Simulation summary

| Formula | Space group | System | expt. | Method | Remark | Result |
|---|---|---|---|---|---|---|
| Ca$_{2}$ScAgTe$_{4}$ | P2/m, No. 10 | - | - | PBEsol | - | incompressibility 50 GPa |
| Pd7SnP2Te2 | I4/mmm | As substituting for Te, 1 in 4 | - | AM05 | doubtful: the average over energy may be far from the value at the Fermi level itself, and can even change the other way | near-Fermi-level density of states (DOS, window half-width ≈ 0.4 eV) 0.389 states/eV per atom |
| Li$_{3}$Ti$_{4}$O$_{8}$ | C2/m, No. 12 | Hf-for-Ti substitution ($\mathrm{Hf_{Ti}}$) (site 1 of 3), 12.5% Hf doping | - | r²SCAN | - | cell length a 8.123 Å; lattice constant b 8.386 Å; c-axis lattice parameter 5.772 Å; avg. dopant–NN distance (6 neighbors) 2.085 Å; ΔV/V (per-atom volumes) 2.268 % |
| Ga$_{2}$SeS | R3m, No. 160 | P-for-S substitution ($\mathrm{P_{S}}$), substitution level 1/7 | - | r2SCAN+D3(BJ) | - | ΔE$_{sub}$ 1.77 eV |
| FePbO3 | R-3 | - | FePbO3 (charge-ordered orthorhombic perovskite superstructure, Cmcm): ordered moment 3.8 μB (for Fe, 2 K, neutron powder diffraction) | r²SCAN | - | near-Fermi-level density of states (DOS, window half-width ≈ 0.4 eV) 0.290 states/eV per atom; spin polarization near E$_{F}$ 86.02 %; maximum spin magnetic moment on a single atom 3.401 μ_B |
| tolovkite (IrSbS) | P2$_{1}$3, No. 198 | (001) face, 6.0 Å slab | - | PET-OMat-S (machine-learned potential) | - | surface energy γ 0.98 J/m² |
| ZrReS$_{4}$ | C2/m, No. 12 | ultrathin sheet, 3 monolayers | - | r2SCAN+rVV10 | - | cleaving energy 0.37 J/m² |
| CsNaC$_{2}$ | Pbcm, No. 57 | - | - | HSEsol | - | calculated maximum gap around the Fermi energy 4.479 eV; calculated E$_{LUMO}$ − E$_{HOMO}$ 4.479 eV |
| TiV5 | C2/m | (110) surface, 3.6 Å film | - | HSEsol | - | near-Fermi-level density of states (DOS, window half-width ≈ 0.2 eV) 0.953 states/eV per atom |
| LuSc3C3 | Cc | - | - | PBEsol | - | transverse sound velocity v$_{t}$ of the polycrystalline aggregate 3.299 km s⁻¹; Debye temperature derived from elastic moduli 458.4 K |
| YbNi2P2 | Fmmm | - | - | r²SCAN | - | cell length a 5.423 Å; lattice constant b 5.427 Å; c-axis lattice parameter 9.320 Å; D$_{calc}$ 8.533 g/cm3; ⟨d$_{NN}$⟩ 2.393 Å; average bond length from P to its 5 closest atoms 2.262 Å |
| MgLaNiAl | Cmc21 | (110) surface, 7.9 Å film | - | r²SCAN | - | calculated bandgap energy 0.00 eV |
| Fe$_{2}$Al | - | film, in (0001) orientation,, approx. thickness: 10 Å, orientation: {111} (parent cubic basis), substitution: Co for outermost Fe | - | HSE06 | - | near-Fermi-level density of states (DOS, window half-width ≈ 0.2 eV) 0.309 states/eV per atom; spin polarization near E$_{F}$ 1.86 %; maximum spin magnetic moment on a single atom 2.955 μ_B |
| Cs2GaH4Cl | P4/mmm | - | - | PBEsol+D3 | - | cell volume per atom 25.0 Å3/atom |
| KAg2SbSe4 | I-42m | neutral Se vacancy, 32-atom cell, from the pure elements | - | r²SCAN | - | E$_{f}$ 0.50 eV |
| InAlPAs | Pmm2, No. 25 | - | - | HSE06 | - | calculated maximum gap around the Fermi energy 1.865 eV; calculated E$_{LUMO}$ − E$_{HOMO}$ 1.865 eV |